Calculated properties

PBE run on Ba₂MgF₆ (space group #164) finished: calculated minimum direct band gap = 5.601 eV
HSE03 run on Ti₃Si₃N₈ (space group #174) finished: calculated energy gap = 2.8 eV
WC run on beta-brass (CuZn), -3.6% equibiaxial strain in (110), other strain components zero finished: DOS within ~0.2 eV of E_F = 0.235 states/eV per atom, average band velocity magnitude at E_F = 13.14 10⁵ m/s
PBEsol run on Ta₂NbW₂C₅ (space group #166) finished: lattice constant a = 3.114 Å, c-axis length = 38.19 Å, ρ = 13.71 g/cc, average nearest-neighbor distance ⟨d_NN⟩ = 2.189 Å, distance from carbon to the closest atom in its first coordination shell = 2.162 Å, maximum first-shell bond length around carbon = 2.228 Å
PBEsol run on ordered AlAs₀.₅Sb₀.₅ (space group #115) finished: formation energy = -0.3 eV atom⁻¹
PBE run on HfZrNi₂Si₄ (space group #6) finished: DOS within ~0.2 eV of E_F = 0.272 states/eV per atom
LDA run on ZnSO₄ (space group #216) finished: calculated minimum direct band gap = 4.114 eV
PET-OMAD-S (machine-learned potential) run on Ruddlesden-Popper Ba₂ZrS₄, -1% (001) biaxial strain finished: strain energy E_s = 2.319 meV per atom, direction-averaged in-plane stress σ_ip (positive for tension) = -1.406 GPa
PBEsol run on Cd₂As₂O₇ (space group #12), with the lattice vectors of Zn₂As₂O₇ finished: average nearest-neighbor distance ⟨d_NN⟩ = 1.751 Å, mean Cd-site bond distance (CN = 6) = 2.176 Å
LDA run on L12 PtFe₃ finished: average volume per atom = 12 Å³ per atom; vs lab value: volume 12.97 Å³/atom (diffraction)
LDA run on CdI2-type HfSe₂, +3% (0001) biaxial strain finished: strain energy E_s = 16.97 meV per atom, direction-averaged in-plane stress σ_ip (positive for tension) = 4.004 GPa
PBE+D3(BJ) run on MoSSe (space group #187), +3.6% equibiaxial strain in (0001), other strain components zero finished: average nearest-neighbor distance ⟨d_NN⟩ = 2.491 Å, distance from molybdenum to the closest atom in its first coordination shell = 2.445 Å, maximum first-shell bond length around molybdenum = 2.537 Å
r2SCAN run on MnSe₂O₆ (space group #14), uniaxial strain ∥ [001]: +3%, transverse dimensions constant (remark: doubtful) finished: effective mass of electrons = 1.15 m0
PBE run on PbBi (space group R-3m) finished: ρ = 10.74 g/cc, average nearest-neighbor distance ⟨d_NN⟩ = 3.567 Å, lattice constant a = 3.567 Å, c-axis length = 17.51 Å, minimum nearest-neighbour distance for Pb = 3.567 Å
EAM (force field) run on NiFe (space group #187), uniaxial strain ∥ [11̄00]: -2.4%, transverse dimensions constant finished: strain energy E_s = 5.657 meV per atom, σ (uniaxial, tension positive) = -7.464 GPa
PBEsol run on Sr₂TiSnO₆ (space group #123) finished: formation energy = -2.8 eV atom⁻¹